Calculated properties

| Formula | Symmetry | Case | Theory | Remark | Result | experimental value |
|---|---|---|---|---|---|---|
| TaNb10 | C2/m, No. 12 | - | AM05 | - | density of states within about 0.4 eV of the Fermi level 1.415 states/eV per atom | - |
| Y4PdO7 | C2/m, No. 12 | - | SevenNet-0 (machine-learned potential) | - | lowest optical phonon at the zone centre (negative if imaginary) -26.81 cm⁻¹ | - |
| Sr2Ag2MnO2Se2 | I4/mmm, No. 139 | - | PET-OMat-S (machine-learned potential) | - | volume 19.3 Å³ per atom | - |
| MgZnBi4Se8 | R3m, No. 160 | - | r2SCAN | - | formation energy -0.52 eV per atom | - |
| Ba2VO3H | Immm, No. 71 | at 12 GPa | TM | - | largest spin moment on one atom 1.558 μB | - |
| IrSnTe4 | C2/m, No. 12 | P2/m order with 0% unlike pairs | HSE06 | - | density of states within about 0.4 eV of the Fermi level 0.354 states/eV per atom | - |
| hexagonal Ge2Sb2Te5 | P-3m1, No. 164 | +1.5% shear strain between [1-100] and [0001] | BEEF-vdW | - | energy relative to the unstrained cell 0.232 meV/atom; shear stress 0.185 GPa | - |
| Li2FeAlO4 | Pmn21, No. 31 | - | PBEsol | - | lattice constant a 6.174 Å; lattice constant b 5.480 Å; lattice constant c 4.953 Å; density 3.185 g/cm³; mean distance to the nearest neighbour 1.836 Å | - |
| simple cubic P | - | - | r2SCAN | doubtful: the k-mesh, or the interpolation on it, may be too coarse | reflectance at 589 nm 85.39 %; refractive index at 589 nm 1.075; extinction coefficient at 589 nm 5.013; refractive index at 193 nm 1.921; extinction coefficient at 193 nm 2.481 | P (white, I-43m): refractive index 2.144 (at 589 nm, 298 K) |
| Co2B | I4/mcm, No. 140 | spins ferromagnetic | PBEsol | - | net magnetic moment 0.59 μB per atom | Co2B (I4/mcm): net moment 0.54 μB/atom (at a low temperature, by magnetometry, on a single crystal) |
| SnWS4 | Pmma, No. 51 | - | PBEsol | doubtful: the cells may differ in a second way, such as a distortion that only some of them made, so their differences needn't come from the stated change | density of states within about 0.4 eV of the Fermi level 0.326 states/eV per atom | - |
| MgSc2Ir | P4/mmm | +0.5% biaxial strain in the (110) plane | PBEsol | - | density of states within about 0.2 eV of the Fermi level 0.614 states/eV per atom; mean Fermi velocity 3.942 10⁵ m/s; energy relative to the unstrained cell 0.261 meV/atom; mean in-plane stress, positive in tension 0.555 GPa | - |
| SrPdAl | P-62m, No. 189 | - | PET-OMat-S (machine-learned potential) | - | lowest optical phonon at the zone centre (negative if imaginary) 54.98 cm⁻¹ | - |
| HfFe4Zr | F-43m, No. 216 | +1% uniaxial strain along [001] | HSE06 | - | net magnetic moment 1.31 μB per atom | - |
| FePt2Ga | P4/mmm, No. 123 | - | r2SCAN | - | density of states within about 0.2 eV of the Fermi level 0.455 states/eV per atom; mean Fermi velocity 3.422 10⁵ m/s; spin polarisation near the Fermi level -55.42 %; largest spin moment on one atom 3.172 μB; orbital moment of the most magnetic element 0.068 μB | - |
| HgCoC4N4Se4 | I-4, No. 82 | - | PBEsol | doubtful: it relaxed to a cell whose proportions differ from the given one's by over 8% | mean electron effective mass 2.35 electron masses | - |
| Sc6CuTeSe | P-62m, No. 189 | - | PBEsol | - | volume 20.2 Å³ per atom | - |
| MgMn2PbO6 | R3, No. 146 | - | r2SCAN | - | density 6.825 g/cm³; mean distance to the nearest neighbour 1.972 Å; lattice constant a 5.263 Å; lattice constant c 13.31 Å; mean distance from the Pb site to its 6 nearest neighbours 2.430 Å | - |
| B5PAs3Sb | R3m, No. 160 | +1% biaxial strain in the (0001) plane | HSE06 | - | calculated band gap 1.18 eV | - |
| Ta6MoCo5 | Immm, No. 71 | - | EAM (force field) | not the ground state; without LO-TO splitting | highest zone-center phonon frequency 236 cm⁻¹ | - |
| AlMnSb2O8 | Cmmm, No. 65 | - | PBEsol | - | formation energy -1.89 eV per atom | - |
| AgAlSnO4 | I-4, No. 82 | - | HSE06 | - | calculated smallest direct gap 1.255 eV | - |
| MnVRh10 | Imm2, No. 44 | - | OFR2 | not the ground state | density of states within about 0.4 eV of the Fermi level 1.232 states/eV per atom; spin polarisation near the Fermi level 9.84 %; largest spin moment on one atom 3.097 μB | - |
| Ba2IrPtS6 | Fm-3m | - | HSE06 | doubtful | density of states within about 0.2 eV of the Fermi level 0.846 states/eV per atom | - |
| Pt3TeSe3S2 | Cm, No. 8 | -3% biaxial strain in the (010) plane | HSE06 | - | calculated band gap 0.00 eV | - |
| C2H6N10O2 | P-1, No. 2 | +2% biaxial strain in the (001) plane | r²SCAN+D3(BJ) | - | volume 9.0 Å³ per atom | unstrained C2H6N10O2 (P-1): volume 8.73 Å³/atom (153 K, diffraction) |
| K2In2S3Te | C2, No. 5 | -1% biaxial strain in the (010) plane | HSE06 | - | longest distance from Te to its first shell of neighbours 2.786 Å; strain normal to the (010) plane 0.757 % | - |
| cubic SrHfO3 | Pm-3m, No. 221 | started as Pmmm | HSE06@PBE | - | calculated band gap 5.55 eV | band gap 6.1 eV (cubic perovskite) |
| La2MnPt3As4 | P-4m2, No. 115 | spins ferromagnetic | r2SCAN | - | density of states within about 0.4 eV of the Fermi level 0.351 states/eV per atom; spin polarisation near the Fermi level -11.74 %; largest spin moment on one atom 4.058 μB | - |
| Li2AgF3 | P-3m1, No. 164 | at 6 GPa | r2SCAN | - | onset of strong absorption (10 per μm) 4.419 eV; reflectance at 589 nm 7.458 %; refractive index at 589 nm 1.751; extinction coefficient at 589 nm 0.000; refractive index at 193 nm 1.656; extinction coefficient at 193 nm 0.704 | - |
| RhPt3 | Pmmn, No. 59 | - | PBEsol | - | volume 14.7 Å³ per atom | - |
| Ta4V6GaSi | P-3m1, No. 164 | - | PBEsol | - | density of states within about 0.4 eV of the Fermi level 1.005 states/eV per atom | - |